Simulation summary

Task: estimate the HSE06 hybrid DFT result for AlIn3N4 (Cm).
Answer: calculated direct band gap 1.432 eV

Q: What does DFT (PBE) give for Zr3Hf2Se10 (I4/mmm) (at a pressure of 1.5 GPa) (remark: doubtful)?
A: The average DOS within approximately ±0.4 eV of the Fermi level is 0.411 states/eV per atom.

Task: estimate the r2SCAN meta-GGA result for TiNb3C2N2 (P3m1) (+1% biaxial strain in the (0001) plane).
Answer: average DOS within approximately ±0.4 eV of the Fermi level 0.480 states/eV per atom, energy relative to the unstrained structure 4.299 meV/atom and average of the two in-plane principal stresses (tension taken as positive) 6.366 GPa

Q: What does PET-MAD-S 1.6 (machine-learned potential) give for Hf6C5 (C2/m) ((001) in-plane biaxial strain of +1.6%)?
A: The energy relative to the unstrained structure is 8.629 meV/atom and the average of the two in-plane principal stresses (tension taken as positive) is 6.211 GPa.

Q: What does B3LYP give for Sc2GaAlO6 (P-6m2)?
A: The calculated direct band gap is 5.514 eV.

Q: What does MACE-MPA-0 (machine-learned potential) give for Ti2Nb3N5 (R-3m) ((11-20) in-plane biaxial strain of -1%)?
A: The atomic volume is 10 Å³ per atom.

Q: What does DFT (PBE) give for Hf2Rh3Zn3 (P4mm) (+1.5% biaxial strain in (001), no Poisson relaxation)?
A: The average DOS within approximately ±0.2 eV of the Fermi level is 0.471 states/eV per atom, the energy relative to the unstrained structure is 6.298 meV/atom and the average of the two in-plane principal stresses (tension taken as positive) is 4.284 GPa.

Task: estimate the DFT (PBE) result for Ge3Si13 (Cm) (uniaxial [100] strain of -2%).
Answer: mh* (harmonic average over directions) 0.202 m_e, energy relative to the unstrained structure 4.315 meV/atom and σ_uniaxial (tensile > 0) -3.321 GPa

Task: estimate the DFT-LDA result for InGaN2 (Cm).
Answer: calculated direct band gap 0.405 eV
When In0.5Ga0.5N (alloy, wurtzite, P63mc) is measured, the band gap is 1.75 eV (film, 295 K, optical absorption).

Q: What does HSE06@PBE give for HfSnGe4Si2O16 (C2/m) (+1.5% shear strain between [001] and [010])?
A: The calculated Eg is 4.0 eV.

Task: estimate the PW91 result for Hf2InC MAX phase (P63/mmc).
Answer: average DOS within approximately ±0.2 eV of the Fermi level 0.252 states/eV per atom

Q: What does DFT-LDA give for Zn2SeTe (R3m) (+1.5% biaxial strain in the (0001) plane)?
A: The lowest zone-center optical phonon frequency (negative if imaginary) is 40.85 cm^-1.

Task: estimate the DFT (PBEsol) result for Ti3Co3GeSi2 (P-6) (uniaxial [1-100] strain of -1.2%).
Answer: average DOS within approximately ±0.2 eV of the Fermi level 0.711 states/eV per atom

Q: What does PBE+D3(BJ) give for InGaSSe (P3m1) ((0001) in-plane biaxial strain of -3%)?
A: The a is 3.703 Å, the lattice parameter c is 16.32 Å, the density is 5.064 g/cm³, the mean NN distance is 2.481 Å, the d_min(Se–first shell) is 2.462 Å and the longest Se bond length in the first coordination shell is 2.591 Å.

Task: estimate the DFT-LDA result for CaMnSb2 (I4/mmm) (remark: not the ground state; doubtful: it includes the strain energy of another functional's geometry).
Answer: ΔHf -0.3 eV atom⁻¹

Q: What does DFT (PBEsol) give for zinc telluride?
A: The incompressibility is 51 GPa.
In experiments on it, the bulk modulus is 50 GPa.